Simulation summary

| Formula | Symmetry | Case | Theory | Remark | Calculated band gap Eg [eV] | experimental value |
|---|---|---|---|---|---|---|
| rhombohedral K4ZnP2 | R-3m, #166 | - | GLLB-SC | - | 3.26 | - |
| CoCuGeSi | Pmn21 | - | DFT-PBE | - | 0.00 | - |
| rhombohedral TiSSe | R3m, #160 | free-standing 2D crystal, 3 layers | DFT (LDA) | doubtful: the smearing may have much effect on the result | 0.18 | - |
| monoclinic ordered Ga0.8Al0.2As (010) | Cm, #8 | 8.2 Å film | vdW-DF | - | 1.27 | Ga0.8Al0.2As (alloy, F-43m): band gap 1.7 eV (film, host layers of quantum well solar cell) |
| diamond cubic Si | Fd-3m | (001) surface, 9.5 Å film, hydrogen-capped | DFT-PBEsol | - | 1.18 | bulk Si (cubic, Fd-3m): band gap 1.12 eV (298 K) |
| monoclinic Na2PdF4 | P21/c, #14 | - | DFT-HSE06 | - | 3.39 | - |
| Al | - | thin film exposing the (111) face, about 12 Å thick | DFT (LDA) | - | 0.00 | - |
| baddeleyite (ZrO2) | - | (010) slab, 10.5 Å film | HSE06@PBE | - | 3.52 | bulk ZrO2 (P21/c): band gap 5.3 eV |
| MgTe | P6422 | - | HSE06@PBE | - | 2.47 | MgTe (phase not stated): band gap 3.49 eV |
| rocksalt MgO (001) | - | 4.2 Å film | DFT (LDA) | - | 3.48 | bulk MgO (Fm-3m): band gap 7.8 eV (direct) |
| D023 HfAl3 | I4/mmm, #139 | - | DFT-PBEsol | - | 0.00 | band gap 0 eV (metallic, no gap) |
| Zn2SeTe | P3m1 | (11-20) surface, 10.3 Å film | SCAN | - | 2.06 | bulk ZnSe0.5Te0.5 (alloy, F-43m): band gap 2.3 eV |